| Crystal | Symmetry | Case | measured | Functional | Remark | Result |
|---|---|---|---|---|---|---|
| InB₂N₂Sb | P3m1 | P = 3 GPa | - | rev-vdW-DF2 | - | theoretical E_g 0.00 eV |
| GeGa2Te4 | I-4m2 | - | - | PBE | - | D(E) averaged from about 0.2 eV below to about 0.2 eV above E_F 0.571 states/eV per atom |
| ScInN2 | R-3m | +3.6% biaxial strain in the (0001) plane | - | GW (G₀W₀@PBEsol) | - | theoretical smallest direct gap 2.602 eV |
| LuOI | P4/nmm | (001) biaxial strain, ε = +2% | unstrained LuOI (P4/nmm): volume = 22.80 Å³/atom (293 K, diffraction) | MACE-MPA-0+D3(BJ) (machine-learned potential) | - | volume 22.4 Å³ per atom |
| BaCrSb₂ | I4/mmm | - | - | PBEsol | - | lattice constant a 4.308 Å; length of lattice vector c 24.58 Å; density 6.303 g cm⁻³; nearest-neighbor distance averaged over all atoms 2.979 Å |
| BaPd₂Sb₂ | P4/mmm | ε_biax = +2% in the (001) plane, all other strains zero | - | r2SCAN | - | D(E) averaged from about 0.2 eV below to about 0.2 eV above E_F 0.336 states/eV per atom; E(ε) − E(0) 8.599 meV/atom; average in-plane normal stress (+ tensile, − compressive) 2.671 GPa |
| CdSe | Cmcm | - | CdSe (P63mc): volume = 28.05 Å³/atom (diffraction) | rev-vdW-DF2 | - | volume 25.1 Å³ per atom |
| In₂Ga₂N₃Sb | Amm2 | - | - | PET-OMAD-S (machine-learned potential) | without LO-TO splitting | top zone-centre optical mode 537 1/cm |